{"compound": "Bi2O2Se", "space_group": "I4/mmm", "system": "at 4.5 GPa", "method": "MACE-MPA-0 (machine-learned potential)", "V/N [Å³ per atom]": 18.2, "experiment": "Bi2O2Se (I4/mmm) at ambient pressure: volume 18.49 Å³/atom (diffraction)"}
{"compound": "tetragonal ZrOS", "space_group": "P4/nmm", "method": "PET-OMat-S (machine-learned potential)", "V/N [Å³ per atom]": 13.9, "experiment": "ZrOS (P213): volume 15.40 Å³/atom (diffraction)"}
{"compound": "AuCu3-type ScPd₃", "method": "GGA-PBE", "V/N [Å³ per atom]": 16.1, "experiment": "volume 15.79 Å³/atom (diffraction)"}
{"compound": "ordered In₀.₅Ga₀.₅N", "space_group": "R3m, #160", "method": "GGA-PBE", "V/N [Å³ per atom]": 13.9}
{"compound": "CoCuAl₂", "space_group": "P4/mmm, #123", "system": "at p = 2.5 GPa", "method": "GGA-PBEsol", "V/N [Å³ per atom]": 11.9}
{"compound": "Ba₂LaTaO₆", "space_group": "C2/m, #12", "system": "under biaxial strain of -1% in the (001) plane", "method": "GGA-PBEsol", "V/N [Å³ per atom]": 15.8}
{"compound": "Zr₂NbCN₂", "space_group": "Pm, #6", "method": "MACE-MPA-0 (machine-learned potential)", "V/N [Å³ per atom]": 12.9}
{"compound": "antifluorite disodium oxide", "method": "LDA", "V/N [Å³ per atom]": 13.2, "experiment": "volume 14.25 Å³/atom (diffraction)"}
{"compound": "MnFeNi₆", "space_group": "P4/mmm, #123", "system": "under biaxial strain of +1.5% in the (100) plane", "method": "GGA-PBEsol", "V/N [Å³ per atom]": 10.9}
{"compound": "RbKAu2", "space_group": "Fm-3m", "system": "at 2 GPa", "method": "PET-OMAD-S (machine-learned potential)", "V/N [Å³ per atom]": 28.3}
{"compound": "zirconium dioxide (ZrO₂)", "space_group": "Pca2₁, #29", "method": "PET-OMat-S (machine-learned potential)", "V/N [Å³ per atom]": 11.6, "experiment": "volume 11.28 Å³/atom (diffraction)"}
{"compound": "MgNiTi₂O₆", "space_group": "R3, #146", "system": "under biaxial strain of +2% in the (0001) plane", "method": "GGA-PBEsol", "V/N [Å³ per atom]": 10.2}
{"compound": "antifluorite magnesium stannide", "method": "r²SCAN", "V/N [Å³ per atom]": 25.6, "experiment": "volume 25.73 Å³/atom (diffraction)"}
{"compound": "MgCaO₂", "space_group": "Pmn2₁, #31", "method": "GGA-PBEsol", "V/N [Å³ per atom]": 13.5}
{"compound": "FeCo₂", "space_group": "P6̄m2, #187", "method": "GGA-PBEsol", "remark": "doubtful: the run may have ended in a false, metastable or unconverged electronic or spin state", "V/N [Å³ per atom]": 10.3}
{"compound": "copper(II) oxide (CuO)", "space_group": "P4₂/mmc, #131", "method": "revPBE", "V/N [Å³ per atom]": 11.7, "experiment": "CuO (C2/c): volume 10.11 Å³/atom (diffraction)"}